DFT results

## BaSrZrHfO6 (Pmmm)
HSE03 results
computed band gap E_g: 4.73 eV

## SnSSe, freestanding sheet
HSE06 hybrid DFT results
computed band gap E_g: 1.72 eV

## Nb2O5 (niobium(V) oxide) (Pmmn)
HSE06@PBE results
computed band gap E_g: 4.08 eV
expt.: Nb2O5 (amorphous): band gap = 3.4 eV

## GaSc5N6 (P-6m2), uniaxially strained by +3% along [0001], zero transverse strain
HSE06 hybrid DFT results
computed band gap E_g: 2.10 eV

## PbCd4Se5 (Imm2), +0.75% biaxial strain in the (010) plane
HSE06@PBE results
computed band gap E_g: 1.65 eV

## BaSrNb2O6 (Fm-3m), biaxially strained by +1.5% in the (001) plane, cell otherwise fixed
r2SCAN meta-GGA results
computed band gap E_g: 0.00 eV

## AgAuF4 (silver tetrafluoroaurate) (I4/mcm), biaxially strained by +2% in the (001) plane, cell otherwise fixed
PBE0@PBE results
computed band gap E_g: 3.97 eV

## cubic perovskite BTO
GW (G₀W₀@PBE) results
computed band gap E_g: 3.02 eV
expt.: band gap = 3.41 eV (thermal gap from high-temperature equilibrium conductivity (above 600 C), conductivity minimum vs PO2)

## Pb2ZrTiO6 (PZT 50/50) (Amm2)
PBE+U results
computed band gap E_g: 2.28 eV

## Ga5AlAs6 (P3m1)
DFT (PBEsol) results
computed band gap E_g: 0.21 eV

## PbSiC2 (P3m1)
DFT (PBE) results
computed band gap E_g: 0.32 eV

## Mn6RuPtN2 (P4/mmm), under biaxial strain of +0.75% in the (001) plane
DFT (PBE) results
remark: doubtful
computed band gap E_g: 0.00 eV

## 1T-HfS2 (P-3m1)
r2SCAN+D3(BJ)-ATM results
computed band gap E_g: 1.39 eV
expt.: band gap = 1.96 eV (indirect)

## C3Si5 (Amm2)
DFT (PBEsol) results
computed band gap E_g: 0.00 eV

## InAlBN3 (P3m1)
DFT (PBEsol) results
computed band gap E_g: 1.05 eV

## WVCN (I-4m2)
LAK results
computed band gap E_g: 0.00 eV

## TiNbAl6 (C2/m), biaxially strained by +2% in the (100) plane, cell otherwise fixed
DFT-LDA results
computed band gap E_g: 0.00 eV

## AlBN2 (P-6m2)
HSE06 hybrid DFT results
computed band gap E_g: 3.78 eV

## Sr2ZrPbO6 (Amm2)
PBE0 results
computed band gap E_g: 2.70 eV

## rhodochrosite (manganese(II) carbonate) (R-3c)
r2SCAN meta-GGA results
computed band gap E_g: 3.45 eV

## AlSb (aluminum antimonide)
WC results
computed band gap E_g: 1.17 eV
expt.: band gap = 1.6 eV (zincblende, 0 K)

## Hf3MoN4 (Pmn2_1), +0.8% uniaxial deformation along [001]
DFT-LDA results
computed band gap E_g: 0.00 eV

## PdS2 (palladium disulfide) (Pbca), -2% uniaxial deformation along [001]
PBE+D3(BJ) results
computed band gap E_g: 0.00 eV
expt.: unstrained PdS2 (Pbca): band gap = 0.7 eV

## MgZnO2 (R3m), -1.2% uniaxial deformation along [11-20]
DFT (PBE) results
computed band gap E_g: 1.60 eV
expt.: Mg0.5Zn0.5O (alloy): band gap = 4.5 eV (film, metastable solid solution)

## scheelite-type KO4I
MS2 results
computed band gap E_g: 3.15 eV

## InGa2AlO6 (R3), under biaxial strain of +1.2% in the (0001) plane
HSE06@PBE results
computed band gap E_g: 4.12 eV

## α-lithium aluminum oxide
rev-vdW-DF2 results
computed band gap E_g: 6.26 eV

## GeSiO4 (C2), C2 order with 75% unlike pairs
DFT-LDA results
computed band gap E_g: 4.42 eV

## Zr2C (R-3m), on the lattice of Ti2C
DFT (PBEsol) results
computed band gap E_g: 0.00 eV

## WMoSeTe3 (P3m1)
HSE06@PBE results
computed band gap E_g: 1.05 eV

## NbWS3Te (Pm), under biaxial strain of +0.5% in the (001) plane
optB88-vdW results
computed band gap E_g: 0.00 eV

## BiNbO4 (bismuth niobate) (Cmmm), at 16 GPa
GW (G₀W₀@PBE) results
computed band gap E_g: 1.64 eV
expt.: BiNbO4 (phase not stated) at ambient pressure: band gap = 3.5 eV